tetragonal GeHgRb₂Se₄ (space group I4̄), (100) slab, 3.9 Å film / PBEsol / computed lowest direct band-gap energy E_dir: 1.546 eV
orthorhombic zinc tantalate (space group Imm2), (100) slab, 11.3 Å film / HISS / computed lowest direct band-gap energy E_dir: 5.976 eV [experiment: bulk ZnTa2O6 (Pbcn): band gap 4.36 eV]
monoclinic Cl₂PtS₂ (space group C2/m), two-dimensional structure, 1 layer / vdW-DF2 / computed lowest direct band-gap energy E_dir: 0.752 eV
hexagonal AlHPRb (space group P6₃mc), (112̄0) slab, 4.0 Å film / HSE06 / computed lowest direct band-gap energy E_dir: 3.060 eV
cubic ordered Mg₂Si₀.₂₅Sn₀.₇₅ (space group Pm3̄m), (111) slab, 3.8 Å film / HSE06 / computed lowest direct band-gap energy E_dir: 0.817 eV
orthorhombic K₂Pd₃Te₄ (space group Fmmm), (001) slab, 6.7 Å film / optB88-vdW / computed lowest direct band-gap energy E_dir: 0.630 eV
Sc6AlN7 (space group C2/m), (100) surface, 9.8 Å film / HSE06 / computed lowest direct band-gap energy E_dir: 2.152 eV
CsRbAu2 (space group Amm2) / HSEsol+SOC / computed lowest direct band-gap energy E_dir: 0.255 eV
chalcopyrite BeGeN₂, (110) slab, 8.9 Å film / HSE12 / computed lowest direct band-gap energy E_dir: 3.881 eV [experiment: bulk BeGeN2 (Pmc21): band gap 4.9 eV (powder, diffuse reflectance)]
orthorhombic strontium peroxide (space group Immm), (100) slab, 14.7 Å film / HISS / computed lowest direct band-gap energy E_dir: 4.124 eV
orthorhombic Al₂Ru (space group Fddd) / HSE12s / computed lowest direct band-gap energy E_dir: 1.640 eV
tetragonal As₂Ba₄O (space group I4mm), (100) slab, 12.6 Å film / HSE06 / computed lowest direct band-gap energy E_dir: 0.356 eV
trigonal AsBaTl (space group P3m1), (112̄0) slab, 9.2 Å film / MGGAC / computed lowest direct band-gap energy E_dir: 1.153 eV
Al2PSb (space group R3m), (11-20) surface, 6.2 Å film / LDA (remark: doubtful: the gap is so narrow that the bands may be crossed or inverted) / computed lowest direct band-gap energy E_dir: 0.104 eV
monoclinic barium indate (space group C2/m), (001) slab, 11.9 Å film / HISS / computed lowest direct band-gap energy E_dir: 3.401 eV [experiment: Ba2In2O5 (Ima2): optical gap 2.94 eV (at an unstated temperature, by diffuse reflectance spectroscopy, on a polycrystal)]
monoclinic ordered PbS₀.₇₅Se₀.₂₅ (space group P2₁/m), (010) slab, 10.5 Å film / LDA / computed lowest direct band-gap energy E_dir: 1.028 eV